Formula	Space group	Case	Method	Result	experiment
Li2AuCu3	P4/mmm	using the Pd2AuCu3 cell parameters	LDA	density of states within about 0.2 eV of the Fermi energy 0.313 states/eV per atom	-
CNH6F	R3m	(0001)-plane biaxial strain: +0.5%	HSE06+D3	computed lowest direct band-gap energy E_dir 8.469 eV; E(ε) − E(0) 0.004 meV/atom; mean in-plane stress σ_∥ (positive = tensile) 0.238 GPa	-
InN	F-43m	-2.4% uniaxial strain along [111]	PET-MAD-S 1.6+D3(BJ) (machine-learned potential)	volume 15.3 Å³/atom	unstrained InN (P63mc): volume 15.39 Å³/atom (diffraction)
YBiV2O8	I-4m2	-	PBEsol	Γ-point frequency of the computational cell's topmost phonon branch 878.2 1/cm; ΔH_mix relative to YVO4 (I41/amd) and BiVO4 (I41/amd) 5.321 meV/atom	-
SrCa4Mg	P4/mmm	-	SevenNet-0 (machine-learned potential)	bulk modulus B_0 16 GPa	-
ZrWTi2	Fm-3m	-	PBEsol	volume 17.0 Å³/atom	-
La2PSb	P4/mmm	on the lattice of La2AsSb	LDA	density of states within about 0.2 eV of the Fermi energy 0.121 states/eV per atom	-
V2MoFe	Fm-3m	-	SevenNet-0 (machine-learned potential)	polycrystalline longitudinal elastic wave velocity v_l 5.101 km/s; v_t (polycrystal) 1.453 km/s; Debye temperature (elastic) 208.5 K	-